DFT results

formula & symmetry & system & experimental value & functional & remark & computed VBM–CBM gap [eV] \\
\hline
MgVBr4 & P2/m & - & - & vdW-DF-cx & - & 1.11 \\
ordered Mg0.5Zn0.5O & P-4m2 & biaxially strained by -1.5% in the (001) plane & Mg0.5Zn0.5O (alloy, P63mc): band gap = 4.5 eV (film) & WC & - & 1.63 \\
InGaAlAs3 & Cm & - & - & DSH & - & 1.56 \\
Hf3Si2 & P4/mbm & (110) biaxial strain, ε_∥ = -3%, ε_⊥ = 0 & - & LAK & - & 0.00 \\
Ti2NbIn & P4/mmm & - & - & HSE06 & - & 0.00 \\
CaSi2 & P6/mmm & using the BaSi2 cell parameters & unstrained CaSi2 (6-layer polytype, R-3m): band gap = 0 eV (metallic, no gap) & M06-SX & - & 0.00 \\
Sn4Te3Se & C2 & - & - & HSE06 & - & 0.00 \\
RbPBr6 & C2/m & biaxially strained by +3% in the (001) plane & - & r2SCAN+D3(BJ) & - & 0.86 \\
ScZrN & P-6m2 & biaxially strained by +1.5% in the (11-20) plane & - & r2SCAN & - & 0.00 \\
cubic Na3SbS4 & - & - & - & LDA & - & 1.86 \\
VCo3Ga2 & P4/mmm & - & - & HSE06 & - & 0.00 \\
GaAlNAs & P222_1 & biaxially strained by +1% in the (010) plane & - & AM05 & - & 0.00 \\
LiN3 & I4/mcm & - & - & HSE06 & - & 4.74 \\
NbVMo & P3m1 & - & - & rev-vdW-DF2 & - & 0.00 \\
Hg4S2SeTe & R3m & - & - & SCAN & - & 0.00 \\
NbPdGe & P-62m & - & - & HSE03 & - & 0.00 \\
tetragonal zircon BiVO4 & - & - & - & HSE06 & - & 3.73 \\
IrNi5 & Cmmm & biaxially strained by -0.75% in the (010) plane & - & HSE06 & doubtful: the cell isn't fully relaxed & 0.00 \\
La2CdAl7 & P4mm & - & - & r2SCAN & - & 0.00 \\
CsYCdSe3 & Cmcm & - & optical gap = 2.54 eV (for light along the 11.1 Å axis, at an unstated temperature, by optical absorption, on a single crystal) & vdW-DF-cx & - & 2.09 \\
BaAg2HfSe4 & I222 & - & - & r2SCAN-L & - & 1.02 \\
In4Al2PBi5 & P3m1 & - & - & HSE06 & - & 0.00 \\
ordered HfSb0.5As0.5Bi & P4mm & - & - & revTPSS & - & 0.00 \\
Ti3N4 & R-3m & using the Hf3N4 cell parameters & unstrained Ti3N4 (phase not stated): optical gap = 0.93 eV & TASK & - & 0.15 \\